Relaxed structures from a DFT study of Re on Ga's site in GaSb (F-43m)

They can include metastable forms and reference structures, such as a clean host or a free molecule. Learned potentials proposed many of the starting structures, and made any amorphous part.

A periodic cell (Ga63ReSb64, charge +1, atomic moments summing to 0.8 μB), relaxed in r2SCAN+rVV10:
128
Lattice="-12.2093 0 12.2093 0 12.2093 12.2093 -12.2093 12.2093 0" pbc="T T T"
Ga -3.047 3.056 0.02
Ga -6.102 6.106 0.01
Ga -9.147 9.155 0.019
Ga -3.057 0.023 3.055
Ga -6.107 3.064 3.06
Ga -0.033 3.069 3.061
Ga -9.151 6.106 3.058
Ga -3.06 6.115 3.061
Ga -12.173 9.152 3.065
Ga -6.106 9.159 3.058
Sb -4.577 4.583 4.581
Sb -7.628 7.632 4.58
Sb -10.674 10.694 4.591
Sb -13.734 13.735 4.587
Ga -6.104 0.014 6.105
Ga -9.155 3.061 6.104
Ga -3.053 3.062 6.106
Ga -12.196 6.109 6.103
Ga -6.103 6.107 6.106
Ga -0.012 6.108 6.106
Ga -15.26 9.163 6.107
Ga -9.147 9.156 6.107
Ga -3.06 9.157 6.103
Ga -12.207 12.211 6.114
Ga -6.102 12.209 6.106
Ga -9.155 15.262 6.108
Sb -7.63 4.583 7.629
Sb -10.682 7.639 7.633
Sb -4.578 7.633 7.631
Sb -13.736 10.686 7.634
Sb -7.631 10.687 7.634
Sb -16.785 13.738 7.632
Sb -10.68 13.741 7.633
Sb -13.735 16.787 7.635
Ga -12.175 3.068 9.15
Ga -6.101 3.064 9.15
Ga -9.148 6.114 9.148
Ga -0.035 9.15 9.144
Ga -9.149 0.022 9.154
Ga -15.262 6.108 9.159
Ga -3.055 6.106 9.152
Ga -18.308 9.16 9.158
Ga -12.208 9.163 9.159
Ga -6.103 9.159 9.152
Ga -15.259 12.212 9.159
Ga -9.157 12.211 9.159
Ga -12.208 15.261 9.16
Ga -6.106 15.265 9.16
Ga -9.158 18.314 9.163
Sb -10.678 4.598 10.687
Sb -13.737 7.636 10.681
Sb -7.63 7.639 10.683
Sb -16.786 10.686 10.683
Sb -10.682 10.688 10.684
Sb -4.583 10.691 10.682
Sb -19.832 13.739 10.685
Sb -13.734 13.738 10.684
Sb -7.632 13.741 10.682
Sb -16.785 16.788 10.683
Sb -10.68 16.789 10.682
Sb -13.736 19.832 10.687
Ga -9.158 3.057 12.192
Ga -12.207 6.121 12.21
Ga -6.103 6.108 12.199
Ga -15.259 9.162 12.21
Ga -9.156 9.163 12.209
Ga -3.061 9.155 12.19
Ga -18.306 12.212 12.21
Ga -12.209 12.211 12.21
Ga -6.11 12.211 12.209
Ga -15.259 15.262 12.209
Ga -9.157 15.262 12.211
Ga -12.208 18.305 12.21
Re -12.205 24.382 12.212
Sb -13.737 4.599 13.734
Sb -16.787 7.639 13.736
Sb -10.678 7.638 13.739
Sb -19.834 10.692 13.737
Sb -13.734 10.687 13.736
Sb -7.631 10.686 13.738
Sb -22.949 13.691 13.687
Sb -16.784 13.741 13.737
Sb -10.683 13.738 13.736
Sb -4.585 13.739 13.735
Sb -19.842 16.786 13.737
Sb -13.736 16.789 13.738
Sb -7.632 16.789 13.737
Sb -16.789 19.844 13.74
Sb -10.68 19.831 13.733
Sb -13.71 22.917 13.71
Ga -9.155 6.108 15.26
Ga -12.208 9.162 15.261
Ga -6.108 9.16 15.262
Ga -21.365 12.213 15.262
Ga -15.259 12.211 15.26
Ga -9.157 12.212 15.26
Ga -18.309 15.265 15.259
Ga -12.208 15.261 15.26
Ga -15.258 18.315 15.257
Sb -13.735 7.638 16.787
Sb -16.786 10.687 16.785
Sb -10.679 10.686 16.786
Sb -19.838 13.747 16.786
Sb -13.737 13.741 16.787
Sb -7.632 13.738 16.788
Sb -22.887 16.785 16.784
Sb -16.788 16.794 16.79
Sb -10.681 16.787 16.785
Sb -19.841 19.842 16.789
Sb -13.739 19.846 16.785
Sb -16.788 22.895 16.786
Ga -9.156 9.162 18.312
Ga -12.21 12.21 18.304
Ga -15.261 15.263 18.313
Ga -18.313 18.319 18.314
Sb -13.741 10.693 19.83
Sb -16.784 13.746 19.846
Sb -10.683 13.734 19.833
Sb -19.837 16.794 19.84
Sb -13.738 16.786 19.846
Sb -22.887 19.845 19.843
Sb -16.785 19.843 19.839
Sb -19.838 22.894 19.842
Ga -15.257 12.211 21.37
Sb -13.673 13.687 22.948
Sb -16.781 16.784 22.892
Sb -19.836 19.843 22.89
Sb -22.919 22.916 22.917

A periodic cell (Ga63ReSb64), relaxed in r2SCAN+rVV10 with forces of up to 0.18 eV/Å left:
128
Lattice="-12.2093 0 12.2093 0 12.2093 12.2093 -12.2093 12.2093 0" pbc="T T T"
Ga -3.048 3.05 0.006
Ga -6.101 6.104 0.003
Ga -9.16 9.162 0.003
Ga -3.047 0.006 3.047
Ga -0.005 3.049 3.046
Ga -6.104 3.056 3.054
Ga -9.156 6.107 3.054
Ga -3.054 6.107 3.054
Ga -12.206 9.161 3.051
Ga -6.105 9.159 3.054
Ga -9.159 12.205 3.05
Sb -4.578 4.581 4.578
Sb -7.63 7.633 4.579
Sb -10.682 10.682 4.58
Sb -13.737 13.738 4.579
Ga -6.105 0.005 6.105
Ga -9.157 3.056 6.106
Ga -3.053 3.056 6.104
Ga -12.207 6.104 6.109
Ga -6.105 6.107 6.104
Ga -0.002 6.104 6.101
Ga -15.261 9.16 6.105
Ga -9.156 9.159 6.105
Ga -3.054 9.159 6.105
Ga -12.21 12.211 6.102
Ga -6.104 12.209 6.105
Ga -9.158 15.262 6.105
Sb -7.631 4.581 7.63
Sb -10.682 7.632 7.63
Sb -4.579 7.633 7.63
Sb -13.734 10.685 7.631
Sb -7.63 10.685 7.63
Sb -16.787 13.738 7.631
Sb -10.684 13.735 7.63
Sb -13.735 16.789 7.631
Ga -9.162 0.006 9.162
Ga -12.203 3.051 9.162
Ga -6.106 3.056 9.155
Ga -15.26 6.108 9.159
Ga -9.156 6.107 9.156
Ga -3.054 6.107 9.155
Ga -18.314 9.16 9.158
Ga -12.209 9.159 9.157
Ga -6.105 9.159 9.155
Ga -0.003 9.162 9.16
Ga -15.262 12.21 9.157
Ga -9.157 12.211 9.157
Ga -3.05 12.205 9.16
Ga -12.209 15.263 9.157
Ga -6.105 15.262 9.158
Ga -9.159 18.316 9.159
Sb -10.682 4.583 10.682
Sb -13.734 7.634 10.684
Sb -7.63 7.632 10.682
Sb -16.788 10.685 10.684
Sb -10.683 10.684 10.683
Sb -4.581 10.682 10.682
Sb -19.839 13.737 10.681
Sb -13.736 13.737 10.683
Sb -7.63 13.735 10.684
Sb -16.788 16.79 10.683
Sb -10.685 16.79 10.684
Sb -13.737 19.841 10.681
Re -12.212 0.017 12.21
Ga -9.16 3.051 12.202
Ga -12.21 6.105 12.21
Ga -6.108 6.104 12.207
Ga -15.262 9.159 12.21
Ga -9.157 9.158 12.209
Ga -3.051 9.161 12.204
Ga -18.317 12.21 12.21
Ga -12.21 12.211 12.21
Ga -6.102 12.211 12.21
Ga -15.262 15.264 12.211
Ga -9.157 15.264 12.208
Ga -12.209 18.321 12.21
Sb -13.737 4.582 13.737
Sb -16.788 7.633 13.737
Sb -10.684 7.633 13.734
Sb -19.839 10.682 13.736
Sb -13.736 10.684 13.735
Sb -7.631 10.685 13.733
Sb -22.927 13.696 13.696
Sb -16.788 13.735 13.734
Sb -10.683 13.737 13.735
Sb -4.579 13.738 13.737
Sb -19.845 16.785 13.738
Sb -13.733 16.79 13.733
Sb -7.631 16.789 13.735
Sb -16.788 19.842 13.734
Sb -10.681 19.842 13.737
Sb -13.691 22.932 13.691
Ga -9.159 6.108 15.26
Ga -12.209 9.159 15.262
Ga -6.105 9.16 15.26
Ga -15.262 12.211 15.262
Ga -9.157 12.21 15.262
Ga -18.313 15.263 15.261
Ga -12.21 15.263 15.262
Ga -15.26 18.316 15.259
Sb -13.736 7.633 16.788
Sb -16.788 10.685 16.788
Sb -10.684 10.685 16.787
Sb -19.842 13.738 16.786
Sb -13.734 13.735 16.788
Sb -7.632 13.738 16.787
Sb -22.891 16.784 16.782
Sb -16.787 16.79 16.786
Sb -10.683 16.789 16.788
Sb -19.839 19.842 16.787
Sb -13.735 19.841 16.788
Sb -16.785 22.894 16.785
Ga -9.158 9.16 18.313
Ga -12.209 12.21 18.316
Ga -15.261 15.262 18.313
Ga -18.314 18.315 18.314
Sb -13.736 10.682 19.838
Sb -16.785 13.737 19.842
Sb -10.682 13.737 19.839
Sb -19.841 16.789 19.841
Sb -13.738 16.785 19.845
Sb -22.893 19.842 19.839
Sb -16.788 19.841 19.839
Sb -19.842 22.894 19.842
Sb -13.698 13.697 22.929
Sb -16.783 16.785 22.89
Sb -19.839 19.841 22.893
Sb -22.939 22.938 22.939

A periodic cell (Ga63ReSb64, charge -2), relaxed in r2SCAN+rVV10:
128
Lattice="-12.2093 0 12.2093 0 12.2093 12.2093 -12.2093 12.2093 0" pbc="T T T"
Re -0.026 0.037 0.023
Sb -4.578 4.575 4.579
Sb -7.633 7.632 4.576
Sb -10.682 10.682 4.566
Sb -13.73 13.735 4.57
Ga -6.105 6.107 6.106
Ga -9.165 9.162 6.103
Ga -12.208 12.207 6.098
Ga -15.254 15.256 6.101
Sb -7.63 4.575 7.631
Sb -10.68 7.624 7.629
Sb -4.575 7.632 7.634
Sb -13.734 10.681 7.63
Sb -7.629 10.682 7.629
Sb -16.788 13.735 7.628
Sb -10.682 13.737 7.627
Sb -13.734 16.791 7.629
Ga -9.166 6.091 9.168
Ga -12.212 9.149 9.157
Ga -6.102 9.163 9.166
Ga -15.263 12.208 9.157
Ga -9.156 12.212 9.157
Ga -18.316 15.257 9.164
Ga -12.207 15.267 9.157
Ga -15.252 18.323 9.168
Sb -10.68 4.551 10.681
Sb -13.732 7.618 10.685
Sb -7.628 7.625 10.681
Sb -16.788 10.682 10.684
Sb -10.682 10.679 10.682
Sb -4.566 10.683 10.683
Sb -19.846 13.737 10.684
Sb -13.734 13.736 10.684
Sb -7.627 13.737 10.682
Sb -16.789 16.793 10.685
Sb -10.684 16.797 10.685
Sb -13.734 19.867 10.682
Ga -12.207 6.079 12.209
Ga -15.262 9.15 12.207
Ga -9.157 9.15 12.212
Ga -18.324 12.208 12.212
Ga -12.209 12.208 12.21
Ga -6.098 12.208 12.209
Ga -21.373 15.245 12.237
Ga -15.263 15.267 12.213
Ga -9.157 15.267 12.207
Ga -18.313 18.318 12.22
Ga -12.21 18.339 12.211
Ga -15.251 21.386 12.236
Sb -13.735 4.555 13.735
Sb -16.787 7.624 13.737
Sb -10.683 7.618 13.734
Sb -19.849 10.682 13.739
Sb -13.735 10.679 13.735
Sb -7.631 10.681 13.735
Sb -22.927 13.671 13.679
Sb -16.791 13.737 13.736
Sb -10.682 13.737 13.735
Sb -4.569 13.734 13.731
Sb -19.835 16.789 13.733
Sb -13.733 16.796 13.734
Sb -7.628 16.791 13.735
Sb -16.788 19.84 13.734
Sb -10.682 19.868 13.735
Sb -13.676 22.943 13.677
Ga -24.388 15.237 15.243
Ga -15.243 24.403 15.245
Ga -15.252 6.09 15.253
Ga -12.207 9.15 15.262
Ga -18.315 9.16 15.257
Ga -21.372 12.227 15.257
Ga -15.264 12.212 15.264
Ga -9.156 12.208 15.263
Ga -18.317 15.269 15.269
Ga -12.213 15.267 15.263
Ga -6.1 15.255 15.254
Ga -21.36 18.309 15.269
Ga -15.267 18.321 15.266
Ga -9.167 18.323 15.252
Ga -18.311 21.367 15.268
Ga -12.235 21.386 15.252
Sb -13.736 7.624 16.788
Sb -16.789 10.683 16.79
Sb -10.682 10.681 16.788
Sb -19.835 13.735 16.791
Sb -13.736 13.737 16.791
Sb -7.629 13.737 16.788
Sb -22.895 16.785 16.786
Sb -16.787 16.789 16.788
Sb -10.684 16.792 16.789
Sb -19.841 19.843 16.787
Sb -13.734 19.84 16.788
Sb -16.784 22.899 16.785
Ga -15.255 9.16 18.317
Ga -18.315 12.215 18.315
Ga -12.211 12.209 18.323
Ga -6.106 12.206 18.314
Ga -21.362 15.269 18.312
Ga -15.269 15.269 18.318
Ga -9.164 15.257 18.317
Ga -24.409 18.318 18.317
Ga -18.315 18.317 18.314
Ga -12.218 18.319 18.312
Ga -21.361 21.366 18.32
Ga -15.267 21.366 18.312
Sb -13.737 10.682 19.849
Sb -16.791 13.734 19.835
Sb -10.684 13.736 19.848
Sb -19.84 16.79 19.84
Sb -13.733 16.791 19.833
Sb -16.788 19.842 19.841
Sb -22.899 19.85 19.847
Sb -19.845 22.903 19.845
Ga -15.256 12.226 21.372
Ga -12.235 15.249 21.371
Ga -18.311 15.269 21.362
Ga -21.363 18.324 21.363
Ga -15.268 18.311 21.36
Ga -24.392 21.404 21.392
Ga -18.32 21.366 21.362
Ga -21.389 24.404 21.391
Sb -13.68 13.675 22.925
Sb -16.785 16.786 22.894
Sb -19.847 19.85 22.9
Sb -22.975 22.988 22.975
Ga -15.244 15.239 24.389
Ga -18.317 18.318 24.41
Ga -21.392 21.404 24.393

A periodic cell (Ga63ReSb64, charge -1, atomic moments summing to 0.7 μB), relaxed in r2SCAN+rVV10:
128
Lattice="-12.2093 0 12.2093 0 12.2093 12.2093 -12.2093 12.2093 0" pbc="T T T"
Re -0.012 0.02 0.008
Sb -4.577 4.578 4.578
Sb -7.632 7.633 4.578
Sb -10.682 10.683 4.573
Sb -13.734 13.737 4.574
Ga -12.214 6.11 6.105
Ga -6.105 6.106 6.105
Ga -9.16 9.162 6.104
Ga -18.314 12.207 6.105
Ga -12.208 12.211 6.098
Ga -15.256 15.261 6.104
Sb -7.632 4.578 7.632
Sb -10.681 7.63 7.629
Sb -4.577 7.632 7.632
Sb -13.734 10.684 7.629
Sb -7.628 10.684 7.629
Sb -16.787 13.737 7.631
Sb -10.682 13.737 7.628
Sb -13.733 16.793 7.631
Ga -9.162 6.101 9.165
Ga -18.317 9.159 9.156
Ga -12.211 9.156 9.157
Ga -6.102 9.162 9.162
Ga -15.262 12.21 9.157
Ga -9.155 12.214 9.156
Ga -18.315 15.261 9.163
Ga -12.206 15.267 9.157
Ga -15.255 18.321 9.163
Sb -10.681 4.566 10.683
Sb -13.734 7.626 10.685
Sb -7.627 7.63 10.683
Sb -16.79 10.685 10.685
Sb -10.681 10.683 10.682
Sb -4.571 10.683 10.683
Sb -19.845 13.737 10.683
Sb -13.735 13.739 10.683
Sb -7.627 13.737 10.684
Sb -16.787 16.793 10.685
Sb -10.684 16.795 10.685
Sb -13.734 19.853 10.684
Ga -18.314 6.109 12.204
Ga -12.209 6.092 12.21
Ga -15.262 9.156 12.208
Ga -9.156 9.156 12.212
Ga -18.322 12.211 12.211
Ga -12.21 12.211 12.21
Ga -6.097 12.211 12.209
Ga -21.373 15.251 12.225
Ga -15.262 15.267 12.213
Ga -9.156 15.267 12.207
Ga -18.314 18.317 12.216
Ga -12.209 18.328 12.21
Ga -15.249 21.382 12.222
Sb -13.734 4.566 13.737
Sb -16.789 7.63 13.737
Sb -10.683 7.626 13.735
Sb -19.846 10.682 13.737
Sb -13.737 10.683 13.737
Sb -7.627 10.684 13.735
Sb -22.932 13.683 13.684
Sb -16.79 13.737 13.736
Sb -10.683 13.739 13.736
Sb -4.572 13.737 13.735
Sb -19.84 16.788 13.736
Sb -13.733 16.795 13.734
Sb -7.63 16.793 13.734
Sb -16.785 19.844 13.732
Sb -10.683 19.853 13.735
Sb -13.684 22.943 13.686
Ga -24.402 15.244 15.25
Ga -15.247 24.412 15.249
Ga -15.254 6.1 15.257
Ga -18.316 9.162 15.26
Ga -12.207 9.156 15.263
Ga -21.372 12.219 15.257
Ga -15.264 12.214 15.265
Ga -9.156 12.209 15.262
Ga -18.314 15.269 15.265
Ga -12.212 15.267 15.263
Ga -6.103 15.261 15.257
Ga -21.362 18.314 15.267
Ga -15.262 18.322 15.263
Ga -9.162 18.321 15.257
Ga -18.309 21.369 15.264
Ga -12.22 21.382 15.251
Sb -13.736 7.631 16.791
Sb -16.789 10.684 16.79
Sb -10.684 10.685 16.791
Sb -19.84 13.739 16.787
Sb -13.734 13.737 16.791
Sb -7.629 13.737 16.788
Sb -22.893 16.785 16.784
Sb -16.786 16.791 16.787
Sb -10.684 16.793 16.788
Sb -19.839 19.845 16.789
Sb -13.732 19.844 16.785
Sb -16.783 22.898 16.785
Ga -15.258 9.162 18.318
Ga -18.314 12.215 18.315
Ga -12.21 12.211 18.323
Ga -21.364 15.269 18.314
Ga -15.263 15.269 18.315
Ga -9.162 15.26 18.316
Ga -24.412 18.317 18.314
Ga -18.314 18.317 18.315
Ga -21.364 21.368 18.319
Ga -15.264 21.368 18.311
Sb -13.736 10.684 19.848
Sb -16.786 13.738 19.84
Sb -10.682 13.737 19.847
Sb -19.841 16.792 19.842
Sb -13.734 16.791 19.838
Sb -22.897 19.848 19.846
Sb -16.788 19.844 19.84
Sb -19.844 22.899 19.845
Ga -15.254 12.222 21.374
Ga -18.312 15.269 21.366
Ga -12.221 15.256 21.371
Ga -21.365 18.323 21.367
Ga -15.265 18.315 21.364
Ga -24.405 21.388 21.386
Ga -21.38 24.411 21.382
Sb -13.685 13.693 22.932
Sb -16.785 16.788 22.894
Sb -19.845 19.849 22.898
Sb -22.951 22.962 22.954
Ga -15.251 15.25 24.405
Ga -21.384 21.388 24.407

A periodic cell (Ga63ReSb64, charge +1, atomic moments summing to 0.7 μB), relaxed in r2SCAN+rVV10:
128
Lattice="-12.2093 0 12.2093 0 12.2093 12.2093 -12.2093 12.2093 0" pbc="T T T"
Ga -3.051 3.061 0.016
Ga -6.099 6.104 0.006
Ga -9.149 9.153 0.012
Ga -3.054 0.013 3.055
Ga -6.104 3.061 3.057
Ga -0.019 3.064 3.059
Ga -9.149 6.104 3.057
Ga -3.059 6.112 3.059
Ga -12.192 9.155 3.062
Ga -6.103 9.158 3.056
Ga -9.154 12.204 3.053
Sb -4.578 4.583 4.58
Sb -7.629 7.634 4.579
Sb -10.677 10.684 4.585
Sb -13.74 13.742 4.583
Ga -6.103 0.009 6.104
Ga -9.15 3.06 6.101
Ga -3.056 3.06 6.108
Ga -12.203 6.106 6.108
Ga -6.105 6.108 6.104
Ga -0.004 6.105 6.101
Ga -15.257 9.162 6.109
Ga -9.148 9.156 6.108
Ga -3.057 9.156 6.102
Ga -12.208 12.213 6.101
Ga -6.103 12.208 6.104
Ga -9.157 15.263 6.108
Sb -7.629 4.583 7.63
Sb -10.682 7.635 7.632
Sb -4.579 7.633 7.63
Sb -13.731 10.69 7.63
Sb -7.629 10.689 7.633
Sb -16.787 13.738 7.633
Sb -10.684 13.736 7.63
Sb -13.733 16.791 7.631
Ga -0.016 9.152 9.147
Ga -9.152 0.014 9.153
Ga -12.189 3.064 9.153
Ga -6.103 3.06 9.152
Ga -15.257 6.111 9.16
Ga -9.148 6.112 9.151
Ga -3.056 6.105 9.152
Ga -18.308 9.161 9.159
Ga -12.208 9.161 9.157
Ga -6.103 9.158 9.153
Ga -15.259 12.211 9.158
Ga -9.157 12.212 9.159
Ga -3.05 12.206 9.158
Ga -12.207 15.263 9.158
Ga -6.107 15.263 9.159
Ga -9.16 18.314 9.161
Sb -10.676 4.59 10.681
Sb -13.732 7.636 10.686
Sb -7.629 7.637 10.684
Sb -16.787 10.689 10.687
Sb -10.683 10.685 10.684
Sb -4.578 10.683 10.682
Sb -19.838 13.741 10.681
Sb -13.734 13.738 10.684
Sb -7.628 13.735 10.687
Sb -16.788 16.79 10.685
Sb -10.686 16.792 10.688
Sb -13.74 19.841 10.68
Re -12.204 0.004 12.207
Ga -9.155 3.057 12.198
Ga -12.208 6.108 12.208
Ga -6.107 6.104 12.204
Ga -15.26 9.161 12.21
Ga -9.156 9.161 12.21
Ga -3.055 9.156 12.201
Ga -18.317 12.212 12.209
Ga -12.208 12.211 12.21
Ga -6.098 12.212 12.21
Ga -15.26 15.263 12.21
Ga -9.156 15.262 12.209
Ga -12.208 18.323 12.21
Sb -13.738 4.592 13.74
Sb -16.787 7.636 13.736
Sb -10.685 7.634 13.733
Sb -19.836 10.684 13.738
Sb -13.734 10.685 13.736
Sb -7.629 10.69 13.733
Sb -22.94 13.7 13.699
Sb -16.788 13.735 13.734
Sb -10.683 13.738 13.736
Sb -4.579 13.742 13.739
Sb -19.844 16.787 13.743
Sb -13.731 16.791 13.732
Sb -7.629 16.789 13.735
Sb -16.788 19.842 13.74
Sb -10.678 19.84 13.742
Sb -13.69 22.938 13.696
Ga -9.158 6.112 15.26
Ga -12.207 9.161 15.262
Ga -6.107 9.162 15.26
Ga -15.259 12.212 15.26
Ga -9.157 12.211 15.261
Ga -18.308 15.264 15.261
Ga -12.209 15.263 15.261
Ga -15.256 18.315 15.259
Sb -13.734 7.635 16.788
Sb -16.787 10.689 16.788
Sb -10.686 10.69 16.79
Sb -19.841 13.743 16.786
Sb -13.732 13.735 16.789
Sb -7.63 13.738 16.786
Sb -22.887 16.788 16.785
Sb -16.785 16.793 16.788
Sb -10.685 16.791 16.789
Sb -19.838 19.842 16.789
Sb -13.737 19.842 16.79
Sb -16.785 22.89 16.788
Ga -9.158 9.161 18.31
Ga -12.207 12.213 18.319
Ga -15.258 15.263 18.311
Ga -18.313 18.315 18.315
Sb -13.739 10.685 19.836
Sb -16.784 13.743 19.843
Sb -10.677 13.743 19.838
Sb -19.84 16.791 19.842
Sb -13.739 16.788 19.845
Sb -22.889 19.842 19.838
Sb -16.786 19.841 19.84
Sb -19.84 22.89 19.841
Sb -13.689 13.702 22.939
Sb -16.783 16.788 22.887
Sb -19.837 19.841 22.889
Sb -22.933 22.931 22.933

A periodic cell (Ga26ReSb27, charge +2, net moment 2 μB), relaxed in HSE06:
54
Lattice="9.157 0 -9.157 0 9.157 -9.157 9.157 9.157 0" pbc="T T T"
Sb 10.594 10.629 -16.881
Sb 13.714 13.713 -16.781
Sb 16.741 16.771 -16.759
Sb 10.688 13.716 -13.75
Sb 10.676 7.642 -13.732
Sb 7.63 10.678 -13.714
Sb 13.724 10.717 -13.746
Sb 16.765 13.715 -13.738
Sb 13.726 16.753 -13.743
Ga 6.109 6.099 -12.205
Ga 9.15 9.144 -12.2
Ga 12.184 12.194 -12.201
Sb 10.671 4.605 -10.694
Sb 7.622 7.626 -10.691
Sb 13.713 7.64 -10.695
Sb 4.598 10.677 -10.68
Sb 10.672 10.671 -10.688
Sb 7.633 13.714 -10.679
Sb 13.737 13.713 -10.706
Sb 10.72 16.773 -10.718
Sb 16.842 10.648 -10.624
Ga 9.145 6.115 -9.167
Ga 6.113 9.143 -9.163
Ga 12.181 9.139 -9.167
Ga 9.148 12.178 -9.165
Re 9.135 18.184 -9.177
Ga 6.084 3.066 -9.099
Ga 3.082 6.072 -9.106
Sb 7.623 4.604 -7.637
Sb 4.585 7.641 -7.634
Sb 10.671 7.622 -7.641
Sb 7.624 10.671 -7.642
Sb 13.696 10.671 -7.648
Sb 10.664 13.709 -7.649
Ga 6.057 0.072 -6.069
Ga 3.048 3.062 -6.108
Ga 9.094 3.067 -6.1
Ga 0.044 6.074 -6.079
Ga 6.085 6.106 -6.096
Ga 12.188 6.1 -6.124
Ga 3.05 9.145 -6.107
Ga 9.145 9.14 -6.131
Ga 6.113 12.194 -6.129
Sb 4.57 4.574 -4.587
Sb 7.622 7.639 -4.596
Sb 10.666 10.671 -4.617
Ga 3.087 0.072 -3.099
Ga 0.052 3.067 -3.076
Ga 6.093 3.067 -3.06
Ga 3.057 6.106 -3.075
Ga 9.104 6.077 -3.089
Ga 6.086 9.145 -3.071
Ga 3.051 3.067 -0.069
Ga 6.06 6.073 -0.059

A periodic cell (Ga26ReSb27, charge +1, net moment 1 μB), relaxed in HSE06:
54
Lattice="9.157 0 -9.157 0 9.157 -9.157 9.157 9.157 0" pbc="T T T"
Sb 10.601 10.625 -16.852
Sb 13.714 13.717 -16.794
Sb 16.788 16.784 -16.795
Ga 12.202 9.172 -15.27
Sb 10.691 7.646 -13.734
Sb 7.629 10.681 -13.727
Sb 13.73 10.707 -13.738
Sb 10.682 13.725 -13.743
Sb 16.78 13.721 -13.735
Sb 13.732 16.787 -13.739
Ga 9.152 9.149 -12.208
Ga 15.259 9.168 -12.209
Ga 12.197 12.204 -12.2
Ga 15.257 15.256 -12.209
Sb 10.685 4.598 -10.684
Sb 7.622 7.63 -10.69
Sb 13.727 7.641 -10.692
Sb 4.586 10.688 -10.686
Sb 10.678 10.677 -10.685
Sb 7.625 13.726 -10.681
Sb 13.744 13.716 -10.681
Sb 10.678 16.79 -10.676
Sb 16.854 10.635 -10.634
Ga 9.15 6.112 -9.162
Ga 12.201 9.149 -9.159
Ga 6.1 9.15 -9.162
Ga 9.151 12.194 -9.162
Re 9.143 18.231 -9.164
Ga 6.112 3.045 -9.126
Ga 3.068 6.093 -9.128
Sb 7.622 4.597 -7.635
Sb 4.577 7.642 -7.626
Sb 10.679 7.626 -7.634
Sb 7.625 10.677 -7.637
Sb 13.715 10.685 -7.637
Sb 10.676 13.722 -7.641
Ga 6.09 0.039 -6.101
Ga 3.045 3.058 -6.101
Ga 9.113 3.063 -6.104
Ga 0.041 6.089 -6.084
Ga 6.092 6.109 -6.101
Ga 12.204 6.101 -6.111
Ga 9.15 9.146 -6.115
Ga 6.106 12.203 -6.12
Sb 4.572 4.58 -4.583
Sb 7.616 7.643 -4.585
Sb 10.673 10.677 -4.596
Ga 3.059 0.039 -3.062
Ga 0.043 3.064 -3.059
Ga 6.101 3.06 -3.063
Ga 3.058 6.11 -3.061
Ga 9.114 6.091 -3.073
Ga 3.034 3.043 -0.031
Ga 6.08 6.091 -0.028

A periodic cell (Ga26ReSb27, charge -1, net moment 1 μB), relaxed in HSE06 with forces of up to 0.14 eV/Å left:
54
Lattice="9.157 0 -9.157 0 9.157 -9.157 9.157 9.157 0" pbc="T T T"
Ga 12.211 12.194 -18.282
Ga 15.288 15.29 -18.29
Sb 16.888 16.865 -16.89
Sb 13.74 13.75 -16.791
Sb 10.716 10.629 -16.743
Ga 9.187 12.199 -15.253
Ga 15.266 12.226 -15.257
Ga 18.296 15.293 -15.283
Ga 15.303 18.303 -15.295
Ga 12.224 15.266 -15.248
Sb 10.688 7.625 -13.731
Sb 7.631 10.691 -13.735
Sb 13.739 10.709 -13.731
Sb 16.802 13.745 -13.729
Sb 10.683 13.751 -13.728
Sb 13.74 16.828 -13.731
Ga 12.204 6.096 -12.194
Ga 9.161 9.158 -12.21
Ga 15.232 9.158 -12.237
Ga 6.114 12.213 -12.197
Ga 12.213 12.226 -12.202
Ga 18.293 12.183 -12.194
Ga 9.182 15.289 -12.184
Ga 15.254 15.264 -12.213
Ga 12.175 18.302 -12.167
Sb 10.683 4.556 -10.676
Sb 7.635 7.629 -10.679
Sb 13.741 7.626 -10.682
Sb 16.785 10.587 -10.692
Sb 4.577 10.689 -10.68
Sb 10.685 10.691 -10.678
Sb 13.742 13.744 -10.663
Sb 7.631 13.758 -10.682
Sb 10.577 16.865 -10.585
Ga 9.161 6.089 -9.151
Ga 6.103 9.158 -9.152
Ga 12.218 9.156 -9.154
Ga 9.159 12.227 -9.153
Ga 15.28 12.178 -9.175
Ga 12.184 15.294 -9.171
Re 9.177 0.117 -9.137
Sb 7.636 4.556 -7.628
Sb 4.582 7.626 -7.624
Sb 10.685 7.63 -7.627
Sb 7.634 10.691 -7.627
Sb 13.74 10.688 -7.623
Sb 10.688 13.754 -7.624
Ga 3.051 3.057 -6.104
Ga 6.118 6.096 -6.107
Ga 3.091 9.151 -6.064
Ga 9.159 9.156 -6.093
Sb 4.582 4.58 -4.573
Sb 7.63 7.627 -4.571
Sb 10.69 10.688 -4.572
